[vdW-DF3-opt2] cubic SiP2O7 (space group Pa-3, no. 205): unit-cell edge length a = 7.677 angstrom; vs lab value: a = 7.475 Å (cubic)
[optB88-vdW] cubic LaV2Al20 (space group Fd-3m, no. 227): unit-cell edge length a = 14.615 angstrom; vs lab value: a = 14.622 Å (CeCr2Al20-type cubic, powder, 300 K, X-ray diffraction)
[optB86b-vdW] Ga4SnS7 (space group Pc): unit-cell edge length a = 7.286 angstrom, b = 6.380 angstrom, c lattice constant = 12.465 angstrom, β = 106.74 deg; vs lab value: a = 7.269, b = 6.361, c = 12.408 Å (293 K, X-ray diffraction, on the paper's own axes)
[r2SCAN+D3] spinel CdFe2O4 (space group Fd-3m): unit-cell edge length a = 8.689 angstrom; vs lab value: a = 8.73 Å (spinel, 293 K)
[revPBE+D3] monoclinic MoOCl2 (space group C2/m, no. 12): unit-cell edge length a = 12.643 angstrom, b = 3.768 angstrom, c lattice constant = 6.508 angstrom, β = 105.63 deg; vs lab value: a = 12.721, b = 3.755, c = 6.524 Å (monoclinic NbOCl2-type layered, on the paper's own axes)
[PBE0] orthorhombic CaSi2B2O8 (space group Pnma, no. 62): unit-cell edge length a = 8.072 angstrom, b = 7.734 angstrom, c lattice constant = 8.776 angstrom; vs lab value: a = 8.038, b = 8.752, c = 7.73 Å (danburite (orthorhombic Pnam), 300 K, Pnam setting, X-ray diffraction, on the paper's own axes)
[BEEF-vdW] Pb7Bi4Se13 (space group C2/m): unit-cell edge length a = 14.448 angstrom, b = 4.324 angstrom, c lattice constant = 24.262 angstrom, β = 96.81 deg; vs lab value: a = 13.991, b = 4.262, c = 23.432 Å (300 K, on the paper's own axes)
[HSEsol] orthorhombic BaLa2In2S7 (space group Pbam, no. 55): unit-cell edge length a = 11.506 angstrom, b = 12.310 angstrom, c lattice constant = 4.041 angstrom
[r2SCAN+D4] monoclinic K2Mo3O10 (space group C2/c, no. 15): unit-cell edge length a = 13.949 angstrom, b = 7.854 angstrom, c lattice constant = 8.846 angstrom, β = 99.23 deg
[revPBE] tetragonal KN3 (space group I4/mcm): unit-cell edge length a = 6.382 angstrom, c lattice constant = 7.532 angstrom; vs lab value: a = 6.106, c = 7.07 Å
[r2SCAN+D3] hcp Re (space group P63/mmc): unit-cell edge length a = 2.750 angstrom, c lattice constant = 4.449 angstrom; vs lab value: a = 2.761, c = 4.457 Å (hcp, 300 K)
[RPBE] trigonal SrMn2As2 (space group P-3m1, no. 164): unit-cell edge length a = 4.307 angstrom, c lattice constant = 7.359 angstrom; vs lab value: a = 4.29, c = 7.24 Å (trigonal, corrugated honeycomb Mn layers, single crystal, 5 K, single-crystal neutron diffraction)
[revTPSS] LaCuOSe (space group P4/nmm): unit-cell edge length a = 4.043 angstrom, c lattice constant = 8.649 angstrom; vs lab value: a = 4.067, c = 8.797 Å (powder, X-ray diffraction)
[r2SCAN] monoclinic KSb (space group P21/c, no. 14): unit-cell edge length a = 7.222 angstrom, b = 6.984 angstrom, c lattice constant = 13.462 angstrom, β = 115.05 deg; vs lab value: a = 7.156, b = 6.917, c = 13.355 Å (diffraction, on the paper's own axes)
[HSE06] YbP (space group Fm-3m): unit-cell edge length a = 5.628 angstrom; vs lab value: a = 5.551 Å (diffraction)
[PBEsol] orthorhombic CePt (space group Cmcm, no. 63): unit-cell edge length a = 3.795 angstrom, c lattice constant = 4.340 angstrom; vs lab value: a = 3.884, b = 10.845, c = 4.516 Å (diffraction, on the paper's own axes)
[LDA] orthorhombic Co2Si (space group Pnma, no. 62): unit-cell edge length a = 4.763 angstrom, b = 3.635 angstrom, c lattice constant = 6.914 angstrom; vs lab value: a = 4.918, b = 3.738, c = 7.109 Å (diffraction, on the paper's own axes)
[LAK] α-Sb5O7I: unit-cell edge length a = 6.976 angstrom, b = 13.083 angstrom, c lattice constant = 13.944 angstrom, β = 120.45 deg
[PBEsol] AgCd2GaS4 (space group Pmn21): unit-cell edge length a = 8.068 angstrom, b = 6.884 angstrom, c lattice constant = 6.576 angstrom; vs lab value: a = 8.139, b = 6.939, c = 6.601 Å (on the paper's own axes)
[vdW-DF-cx] triclinic K2Au2SnS4 (space group P-1, no. 2): unit-cell edge length a = 7.217 angstrom, b = 8.194 angstrom, c lattice constant = 9.116 angstrom, angle between the b and c axes = 72.09 deg, β = 82.77 deg, interaxial angle gamma = 69.21 deg
[PBE+D3] orthorhombic Cr3B4 (space group Immm, no. 71): unit-cell edge length a = 2.916 angstrom, b = 2.888 angstrom, c lattice constant = 12.914 angstrom; vs lab value: a = 2.949, b = 2.992 Å (powder, X-ray diffraction, on the paper's own axes)
[optB88-vdW] Co3S4 (space group Fd-3m): unit-cell edge length a = 9.340 angstrom; vs lab value: a = 9.401 Å (linnaeite, spinel type, 298 K, X-ray diffraction)
[r2SCANh] Hf2InC MAX phase (space group P63/mmc): unit-cell edge length a = 3.314 angstrom, c lattice constant = 14.770 angstrom; vs lab value: a = 3.31 Å (powder, X-ray diffraction)
[r2SCAN+D3] Ca4GdO(BO3)3 (space group Cm): unit-cell edge length a = 8.051 angstrom, b = 15.937 angstrom, c lattice constant = 3.538 angstrom, β = 101.27 deg; vs lab value: a = 8.105, b = 16.032, c = 3.56 Å (295 K, powder XRD, on the paper's own axes)